Computed values

- cubic SrTiO3 [Pm-3m], (001) in-plane biaxial strain of +2.4%, no out-of-plane cell relaxation: rigid-ion Morse (force field) strain energy per atom 15.18 meV per atom, avg. in-plane stress (+ = tension) 7.859 GPa
- orthorhombic ordered Hf0.5Ti0.5Si [Cmmm]: DFT (LDA) ΔH_f -0.6 eV atom⁻¹
- rhombohedral Hf3C2 [R3m]: DFT (PBE) calculated electronic band gap 0.0 eV
- cristobalite-type AlPO4 [I-4]: DFT (PBE) mean atomic volume 16 Å3/atom; vs measured: AlPO4 (P3121): volume 12.86 Å³/atom (diffraction)
- monoclinic ordered Hf0.5Ti0.5N [C2], (001) in-plane biaxial strain of +2.4%, no out-of-plane cell relaxation: DFT (PBEsol) mean NN distance 2.183 Å, d_min(Hf–first shell) 2.204 Å, longest Hf bond length in the first coordination shell 2.259 Å
- tetragonal MgSnZn2O4 [P-42m], +1.6% [001] uniaxial strain, lateral dimensions fixed: mBJ (remark: doubtful) orientationally averaged effective hole mass (harmonic average) 2.003 m0
- cubic CdAg6Cl8 [Fm-3m]: GFN1-xTB (tight binding) Hill shear modulus 11.82 GPa, isotropic Young's modulus in the Voigt–Reuss–Hill (VRH) scheme 33.11 GPa, stiffness matrix element C11 91.43 GPa, stiffness matrix element C12 37.47 GPa, stiffness matrix element C44 6.29 GPa
- 3C-Ag: DFT (r2SCAN) mean atomic volume 17 Å3/atom; vs measured: volume 17.06 Å³/atom (diffraction)
- tetragonal V2CP [P4/mmm]: DFT (PBEsol) DOS near E_F (about ±0.2 eV) 0.751 states/eV per atom, Fermi velocity averaged over the Fermi surface 4.190 10⁵ m/s
- orthorhombic Pd5NiSi3 [Amm2]: MACE-MPA-0 (machine-learned potential) mean atomic volume 14 Å3/atom
- cubic LiCdBi [F-43m], lattice fixed to that of LiMgBi: DFT (PBEsol) Hill shear modulus 18.40 GPa, isotropic Young's modulus in the Voigt–Reuss–Hill (VRH) scheme 47.97 GPa, stiffness matrix element C11 58.02 GPa, stiffness matrix element C12 32.07 GPa, stiffness matrix element C44 23.25 GPa, isotropic Poisson ratio (VRH) 0.304
- zinc blende ZnSe [F-43m], uniaxial strain ∥ [110]: +1.2%: DFT (PBE) orientationally averaged effective hole mass (harmonic average) 0.220 m0, strain energy per atom 0.640 meV per atom, stress along the uniaxial loading direction (positive for tension) 0.877 GPa; vs measured: unstrained ZnSe (zincblende, F-43m): hole mass 0.6 m_e (300 K)
- rhombohedral ordered AlAs0.5Sb0.5 [R3m]: DFT (PBE) elastic Debye temperature θ_D 322.8 K, orientationally averaged effective hole mass (harmonic average) 0.177 m0
- hexagonal CrSi2: MACE-MPA-0 (machine-learned potential) B_0 206 GPa; vs measured: bulk modulus 172 GPa (single crystal)
- tetragonal ordered In0.5Al0.5Sb [P-4m2]: DFT (PBE) Hill shear modulus 23.71 GPa, isotropic Young's modulus in the Voigt–Reuss–Hill (VRH) scheme 59.98 GPa, stiffness matrix element C11 78.86 GPa, stiffness matrix element C12 17.85 GPa, stiffness matrix element C13 31.46 GPa
- rhombohedral Bi2RuFeO6 [R3]: revTPSS DOS near E_F (about ±0.2 eV) 0.571 states/eV per atom, spin polarisation near the Fermi level 45.57 %, maximum atom-resolved spin moment 3.780 μ_B
- TaSbV2O10 [P4], -0.8% biaxial strain in the (001) plane: DFT (PBEsol) electron band mass 1.17 m0
- orthorhombic Zr3NbO8 [Pmm2]: SevenNet-0 (machine-learned potential) mean atomic volume 12 Å3/atom
- orthorhombic BC2P [P2221]: DFT (PBE) mean atomic volume 8 Å3/atom
- CoZrH3 [Cmcm], spins alternating (001) planes: LDA (VWN) DOS near E_F (about ±0.2 eV) 0.505 states/eV per atom, maximum atom-resolved spin moment 0.000 μ_B
- trigonal LiNiO6Br [P312]: PW91 ΔH_f -0.3 eV atom⁻¹
- tetragonal ordered Hf0.5Ti0.5O2 [P-4m2], P = 12 GPa: DFT (LDA) calculated electronic band gap 2.3 eV; vs measured: Hf0.5Ti0.5O2 (orthorhombic, Pbcn): optical gap 3.42 eV (film, as deposited, indirect allowed transition, XPS Hf:Ti 0.48:0.52, optical absorption)
- alpha-Ti3C2Al: DFT (LDA) DOS near E_F (about ±0.4 eV) 0.314 states/eV per atom
- GeSc2Te4, sheet: hybrid DFT (HSE06) electron affinity χ 4.2 eV